| Formula | Space group | System | Functional | Remark | Calculated band gap [eV] | experiment |
|---|---|---|---|---|---|---|
| tetragonal barium copper sulfide fluoride | P4/nmm | - | DFT (LDA) | - | 1.42 | band gap 3.2 eV (P4/nmm, 298 K, bulk, undoped) |
| yttrium gallium garnet (YGG) | - | geometry optimized with r2SCAN | G0W0@r2SCAN | - | 6.04 | optical gap 5.93 eV (8 K, host exciton peak) |
| orthorhombic SrSn₂Se₄ | Fdd2 | - | r2SCAN0 | it relaxed far from the starting structure | 2.92 | - |
| orthorhombic perovskite neodymium scandium oxide | - | - | B3LYP | 4f levels left out | 6.37 | NdScO3 (Pnma): band gap 5.52 eV (film, ellipsometry) |
| BaIn2O4 | P21/c | on the r2SCAN structure | CAM-B3LYP | - | 5.64 | band gap 2.8 eV (monoclinic, powder, diffuse reflectance) |
| monoclinic CsBa₂SnS₄Cl | P2₁/c | - | r2SCAN0 | - | 4.85 | CsBa2SnS4Cl (α, monoclinic): band gap 2.6 eV |
| spinel FeCr2S4 | Fd-3m | - | PBE0 | - | 2.48 | - |
| tetragonal lanthanum oxide chloride | P4/nmm | - | DFT-PBEsol | - | 3.92 | - |